Simulation summary

Crystal; Symmetry; Theory; Result; lab value
Y₃Au₃Sb₄; I4̄3d; r²SCAN; V/N 24.3 Å³ per atom; volume 23.66 Å³/atom (diffraction)
GdCo₂RhB₂; Cmmm; PBEsol, quasi-harmonic to first order; "mean linear thermal expansivity at 300 K calculated with the PBEsol functional 7.7 ×10⁻⁶ K⁻¹; PBEsol mean coefficient of linear thermal expansion (CLTE) between 300 and 1000 K 8.9 ×10⁻⁶ K⁻¹; GGA-PBEsol mean Grüneisen coefficient at 300 K 1.63; α_V B_T (300 K, PBEsol) 5.05 MPa/K"; -